formula  space group  system  theory  remark  theoretical band gap [eV]  measured
monoclinic Br3KPt  P21/c, #14  -  hybrid DFT (HSE06)  -  2.78  -
rhombohedral CaO6Sr2Te  R-3, #148  -  hybrid DFT (HSE06)  -  5.39  CaO6Sr2Te (monoclinic double perovskite, P21/c): band gap 3.75 eV (ceramic, UV-vis diffuse reflectance)
trigonal In2O6Te  P321, #150  -  hybrid DFT (HSE06)  -  3.17  -
triclinic GeO2Sn  P-1, #2  -  hybrid DFT (HSE06)  -  2.18  -
Lu2Ta15Rh3  P4/mmm  no spin  DFT (r2SCAN)  -  0.00  -
hexagonal AgBaPd  P63/mmc, #194  -  DFT (r2SCAN)  -  0.00  -
SnGeS3  P21/c  -  hybrid DFT (HSE06)  -  2.17  band gap 2.23 eV
C15 GdIr2  -  -  DFT (r2SCAN)  -  0.00  -
tetragonal Ni2Sc2Sn  P4/mbm, #127  -  DFT (r2SCAN)  -  0.00  -
monoclinic Cs2O2Sn  P21/c, #14  -  hybrid DFT (HSE06)  -  2.76  -
tetragonal KLiO  P4/nmm, #129  -  DFT (r2SCAN)  -  3.98  -
Pd4PtSnP  P4/nmm  -  DFT (r2SCAN)  -  0.00  -
BaBAsO5  P3121  -  hybrid DFT (HSE06)  -  5.82  -
tetragonal Ag2AsPd8  P4/mmm, #123  -  DFT (r2SCAN)  -  0.00  -
cubic BaO3Sb  Fm-3m, #225  -  hybrid DFT (HSE06)  -  1.47  smallest direct gap 2.54 eV (breathing-distorted cubic perovskite, powder, 300 K, diffuse reflectance spectroscopy)
BaSn2IF5  Pmma  -  hybrid DFT (HSE06)  -  3.32  -
triclinic HfO4Rb4  P-1, #2  -  hybrid DFT (HSE06)  -  4.09  -
α-AlNaO2  -  -  GW (G0W0 from r²SCAN)  -  8.52  -
BeCN2  Pnma  -  hybrid DFT (HSE06)  -  2.11  -
tetragonal F4KTl  P4/mmm, #123  -  DFT (r2SCAN)  -  2.57  -
tetragonal Ca2ClP  I41/amd, #141  -  r²SCAN+rVV10  -  1.60  -
triclinic Mo2RuSe4  P-1, #2  -  r²SCAN+rVV10  -  0.55  Mo2RuSe4 (Chevrel phase, R-3): band gap 1.3 eV
Er2CdS4  Fd-3m  -  hybrid DFT (HSE06)  4f levels left out  2.01  optical gap 1.8 eV (spinel, approximate, optical absorption)
tetragonal Ag2BaSe4Si  I-42m, #121  -  hybrid DFT (HSE06)  -  1.23  band gap 1.83 eV (tetragonal)